PBEsol gives NbPdAu [#44] a calculated VBM–CBM gap of 0.00 eV.

Experiment gives MgSc2Se4 (Fd-3m) a band gap of 2.3 eV (powder, optical absorption). HSE06 predicts that spinel magnesium scandium selenide [#227] has a calculated VBM–CBM gap of 2.03 eV.

HSE06 gives HgGaF4 [P-1] a calculated VBM–CBM gap of 3.40 eV.

HSE06 gives Tl₂PbW₂O₈ [#166] a calculated VBM–CBM gap of 4.48 eV.

DD-r2SCANH with spin-orbit coupling predicts that TlNbO3 [C2/c] has a calculated VBM–CBM gap of 1.81 eV.

HSE06 predicts that RbBi2F7 [Pmmn] has a calculated VBM–CBM gap of 5.45 eV.

r2SCAN+rVV10 predicts that La₂RhN₃ [#71] has a calculated VBM–CBM gap of 0.00 eV.

HSE06 gives Zn₂AlSbSe₂ [#44] a calculated VBM–CBM gap of 1.72 eV.

PBEsol predicts that Li₂ZnAl₂O₅ [#4] has a calculated VBM–CBM gap of 3.60 eV.

r2SCAN gives K₃Ag₂Au₂Se₂ [#164] a calculated VBM–CBM gap of 0.00 eV.

HSE06 gives AgZn₂InSe₄ [#82] a calculated VBM–CBM gap of 1.40 eV.

r2SCAN gives LaMgGa [#189] a calculated VBM–CBM gap of 0.00 eV.

r2SCAN+D4 predicts that GaF2 [Pc] has a calculated VBM–CBM gap of 3.66 eV.

evGW0 predicts that CsNa₂As [#225] has a calculated VBM–CBM gap of 1.92 eV.

r2SCAN gives Li₄Cu₂SbAs [#122] a calculated VBM–CBM gap of 0.89 eV.

HSE06 predicts that Zn₄Te₅ [#5] has a calculated VBM–CBM gap of 1.80 eV.

HSE06 predicts that Ca₅MgTi₆O₁₈ [#143] has a calculated VBM–CBM gap of 5.33 eV.

Experimentally, YScO3 (amorphous) has a band gap of 6.0 eV (film). HSE06 gives perovskite yttrium scandate a calculated VBM–CBM gap of 6.33 eV.

r2SCAN predicts that CaBr₂O₄ [#70] has a calculated VBM–CBM gap of 1.79 eV.

DD-r2SCANH with spin-orbit coupling gives CsBr₂Cl (cesium dibromochloride) [#31] a calculated VBM–CBM gap of 4.66 eV.

HSE06 gives Mg4HgO5 [R-3m] a calculated VBM–CBM gap of 2.57 eV.

optB86b-vdW gives ZnWO₂Cl₄ [#119] a calculated VBM–CBM gap of 0.53 eV.

HSE06 gives SrLaSn₂As₃ [#160] a calculated VBM–CBM gap of 0.20 eV.

r2SCAN predicts that Li₂PtCd [#216] has a calculated VBM–CBM gap of 0.00 eV.